crystal, symmetry, case, method, remark, magnetic moment [μB per atom], experimental value
S₄SnV, "P3̄m1, #164", "[11̄00] axis strained by +2%, remaining dimensions unchanged", DFT-LDA, -, 0.17, -
NbMnSi, P-62m, -, GGA-PBEsol, -, 0.22, -
Al₄Mn₂O₉, "Pbam, #55", -, PBE+U, -, 0.53, -
Cu2PtNi, Cmmm, -, DFT-LDA, -, 0.08, -
Fe₂Pt₃, "R3̄m, #166", -, DFT-LDA, doubtful, 1.04, -
CoF₂O₂V, "Ama2, #40", -, PBE+U, -, 0.33, -
BiVSe4, P-6m2, +1.5% biaxial strain in the (0001) plane, PBE+D3(BJ), -, 0.17, -
BaFeO₅Y₂, "P4/mbm, #127", -, r2SCAN meta-GGA, -, 0.44, -
CdCl₄Ni, "C2/m, #12", "[010] axis strained by +2.4%, remaining dimensions unchanged", DFT-LDA, -, 0.33, -
AgRu₃, "Pm3̄m, #221", -, DFT-LDA, -, 0.00, -
Bi₂Fe₂Ga₂O₉, "Pbam, #55", -, PBE+U, -, 0.00, -
weberite-type AlF₇Na₂Ni, -, -, r2SCAN meta-GGA, -, 0.18, "saturation moment per atom = 0.00755 μB (spontaneous moment, extrapolated to 0 K, magnetisation)"
Mn₂P₂S₃Se₃, "R3, #146", -, DFT-LDA, -, 0.00, -
C₂CoNiO₆, "R3̄, #148", "(101̄0)-plane biaxial strain: +1.6%, cell clamped out of plane", GGA-PBE, -, 0.10, -
SrCo3Mn4O12, Im-3, -, PBE+U, -, 1.05, -
Bi₂FeO₆Ru, "R3, #146", -2% (0001) biaxial strain, GGA-PBE, -, 0.39, -
AlCoNi, "I4mm, #107", -, GGA-PBEsol, -, 0.24, -
CoK₄O₇Si₂, "P1̄, #2", -, r2SCAN meta-GGA, -, 0.21, -
post-perovskite CaIrO₃, -, -, GGA-PBEsol, -, 0.11, "saturation moment per atom = 0.008 μB (polycrystal, 5 K, SQUID magnetometry)"
HgMn, "Pm3̄m, #221", lattice parameters set to MnPd values, GGA-PBEsol, -, 1.58, -
hexagonal FeTe, P63/mmc, +1% uniaxial strain along [0001], PBE+rVV10L, -, 0.75, -
CInMn₃, "Pm3̄m, #221", magnetic ordering: ferromagnetic, PW91, -, 1.16, -
MnNiO₂, "P2/m, #10", -, GGA-PBEsol, -, 0.00, -
Heusler Co₂GaMn, "Fm3̄m, #225", -, MS2, -, 1.01, "saturation moment per atom = 1.01 μB (L21, spontaneous magnetisation at 4.2 or 5 K)"